BaVO2(SeO3)F (Pbca): theory against experiment

Volume
- calculated, r2SCAN: 15.52 Å³/atom
- experiment: 15.45 Å³/atom (293 K, diffraction)